Al2CoRu [P4/mmm, #123] was studied in LDA, where its energy of formation equals -0.63 eV per atom. RbNa5S6 [Amm2] (+3% biaxial strain in the (010) plane) was studied in HSE06, where its calculated smallest direct gap equals 2.868 eV. In experiments on Al2O3 (hR10, R-3c), the band gap is 8.7 eV (ceramic, >99% purity). Within PBEsol, Al2O3 [R-3] is found to have a calculated smallest direct gap of 5.840 eV. Within PET-OMat-S (machine-learned potential), Nb2BiSbS4 [P-3m1, #164] (+1% biaxial strain in the (0001) plane, other dimensions held) is found to have an energy relative to the unstrained cell of 2.882 meV/atom and a mean in-plane stress, positive in tension of 2.077 GPa. Within PBEsol, AuAg2I3 [P-3m1, #164] is found to have a volume of 26.4 Å³ per atom. An isolated sheet of FeMnBr4 was studied in LDA, where its net moment equals 1.50 μB per atom. Ba2Cd2BiAsF2 [P4mm] (+1% biaxial strain in the (001) plane, other dimensions held) was studied in PBE, where its calculated band gap equals 0.43 eV. When In2O3 (Ia-3) is measured, the volume is 12.94 Å³/atom (diffraction). bixbyite In2O3 [Ia-3, #206] was studied in PBEsol, where its volume equals 13.1 Å³ per atom.